DFT results

Task: estimate the r2SCAN meta-GGA result for Hg2Cd3Se4Te [Imm2] (-1% biaxial strain in the (100) plane).
Answer: energy relative to the unstrained cell 1.527 meV/atom and mean in-plane stress, positive in tension -0.724 GPa

Task: estimate the PET-OMat-S (machine-learned potential) result for Cu3Ag2Sn [Amm2, no. 38] (+3.6% uniaxial strain parallel to [100]).
Answer: volume 15.8 Å³/atom

Task: estimate the WC result for Zr2GeC MAX phase [P6_3/mmc, no. 194] ((0001) in-plane biaxial strain of +2.25%).
Answer: density of states within about 0.2 eV of the Fermi level 0.401 states/eV per atom

Q: What does r2SCAN meta-GGA give for Li3ClI2 [Imm2]?
A: The volume is 28.1 Å³/atom.

Q: What does r2SCAN meta-GGA give for VGe2 (vanadium digermanide) [P6_222, no. 180] ((11-20) plane strained biaxially by +3.6%, remaining dimensions unchanged)?
A: The density of states within about 0.2 eV of the Fermi level is 0.643 states/eV per atom, the energy relative to the unstrained cell is 40.27 meV/atom and the mean in-plane stress, positive in tension is 11.54 GPa.

Task: estimate the TM result for ZnTe (zinc telluride) [P6_3/mmc, no. 194].
Answer: volume 27.8 Å³/atom
As measured, ZnTe (F-43m) has a volume of 28.08 Å³/atom (diffraction).

Q: What does r2SCAN meta-GGA give for Cs2Pb2AsP [R3m, no. 160]?
A: The hole mass (harmonic mean over directions) is 0.452 m_e.

Q: What does HSE06+D3 give for P2O5 (phosphorus pentoxide) [P6_3/mmc, no. 194] (remark: doubtful)?
A: The hole mass (harmonic mean over directions) is 1.894 m_e.

Q: What does HSE06 hybrid DFT give for Mn2N (dimanganese nitride) [Pnnm, no. 58]?
A: The largest spin moment on one atom is 3.262 μB.
When Mn2N (orthorhombic, Pbcn) is measured, the ordered moment is 1.6 μB (for Mn, 120 K).

Q: What does r2SCAN meta-GGA give for NbV5 [P-3m1, no. 164] (+1% uniaxial strain parallel to [0001])?
A: The volume is 14.1 Å³/atom.

Task: estimate the r2SCAN+rVV10 result for TiZr2C2 [Immm, no. 71] (using the HfZr2C2 cell parameters).
Answer: density of states within about 0.2 eV of the Fermi level 0.527 states/eV per atom

Q: What does HSEsol give for SrSc2ZrO6 [P4/mmm]?
A: The computed band gap is 2.53 eV.

Q: What does WC give for Heusler MnCo2Si ((001) in-plane biaxial strain of -0.8%)?
A: The density of states within about 0.2 eV of the Fermi level is 0.305 states/eV per atom, the mean Fermi velocity is 5.083 10⁵ m/s, the spin polarisation near the Fermi level is 97.74 % and the largest spin moment on one atom is 2.853 μB.
In experiments on unstrained MnCo2Si (L21, Fm-3m), the ordered moment is 3.6 μB (for Mn).

Q: What does r2SCAN meta-GGA give for CeZnIn [P6_3/mmc, no. 194] (remark: doubtful: it relaxed to a cell whose proportions differ from the given one's by over 8%)?
A: The net moment is 0.40 μB/atom.

Q: What does r2SCAN meta-GGA give for La2NiHgO6 [R-3, no. 148]?
A: The mean electron mass is 2.04 m_e.

Q: What does r2SCAN+SOC give for 2H-strontium nickelate?
A: The mean electron mass is 1.37 m_e.

Task: estimate the PET-OMat-S (machine-learned potential) result for Na2AuBi [Cmcm, no. 63].
Answer: energy of formation -0.38 eV/atom

Task: estimate the DFT (PBEsol) result for Fe7Pt [Cmmm, no. 65] ((010) in-plane biaxial strain of +1%).
Answer: net moment 2.09 μB/atom

Task: estimate the DFT-LDA result for WSn4S8Se2 [P3m1] (remark: doubtful: it includes the strain energy of another functional's geometry).
Answer: energy of formation -0.45 eV/atom

Task: estimate the DFT-LDA result for NaAgTa2N4 [P1, no. 1].
Answer: computed smallest direct gap 1.874 eV

Task: estimate the optB86b-vdW+U result for C10H24N2NiO6 [C2, no. 5] (P = 3 GPa).
Answer: largest spin moment on one atom 1.791 μB

Q: What does r2SCAN meta-GGA give for Cr3GaN [Cmcm] (remark: doubtful)?
A: The volume is 12.1 Å³/atom.

Q: What does HSE12s give for CaYFe2O5 [P4/mmm, no. 123]?
A: The volume is 12.0 Å³/atom.

Q: What does DFT (PBEsol) give for 2H-indium arsenide?
A: The energy of formation is -0.21 eV/atom.
Experimentally, InAs (F-43m) has a formation enthalpy of -57.74 kJ/mol (298 K).